Simulation summary

Crystal; Space group; System; Functional; Result; expt.
CsCl-type CoTi; -; -; DFT (PBE); "N(E) within ~0.2 eV of E_F 0.893 states/eV per atom; average band velocity magnitude at E_F 3.463 10⁵ m/s; spin polarization ratio near the Fermi energy 43.17 %; highest spin moment of any atom 0.942 Bohr magnetons"; -
AlLi2Pd; F-43m; -; revPBE; "N(E) within ~0.2 eV of E_F 0.379 states/eV per atom; average band velocity magnitude at E_F 8.393 10⁵ m/s"; -
C2Co3Ni; Pm; -; DFT-LDA; N(E) within ~0.2 eV of E_F 0.597 states/eV per atom; -
Ge5Sn; Imm2; +2.4% (100) biaxial strain; r2SCAN meta-GGA; N(E) within ~0.2 eV of E_F 0.029 states/eV per atom; -
cobalt (Co); Fm-3m; -; DFT-LDA; "N(E) within ~0.2 eV of E_F 1.182 states/eV per atom; average band velocity magnitude at E_F 3.644 10⁵ m/s; spin polarization ratio near the Fermi energy -64.18 %; highest spin moment of any atom 1.581 Bohr magnetons"; Co (cubic close-packed (fcc), nanocrystalline, Fm-3m): ordered moment 1.8 μB (film, 21.6 nm, for Co, 300 K, SQUID magnetometry)
N2Zr3; R-3c; -; DFT (PBE); N(E) within ~0.2 eV of E_F 0.421 states/eV per atom; -
Hf2N5Ti2Zr; Imm2; -; DFT (PBEsol); N(E) within ~0.2 eV of E_F 0.346 states/eV per atom; -
ordered Hf0.5Zr0.5N; C2/m; uniaxial strain ∥ [001]: +3%, transverse dimensions constant; BLYP; N(E) within ~0.2 eV of E_F 0.259 states/eV per atom; -